HSE06@PBE run on CdZnSe2 (space group P63mc), -1.5% biaxial strain in the (0001) plane finished: calculated VBM–CBM gap = 1.6 eV [measured: unstrained CdZnSe2 (alloy, F-43m): band gap 2.1 eV (experimental value quoted from Adachi's 2009 compilation)]
GGA-PBEsol run on InAlO3 (indium aluminum oxide) (space group R32) (remark: doubtful) finished: harmonic mean of the directional hole effective masses = 1.744 m0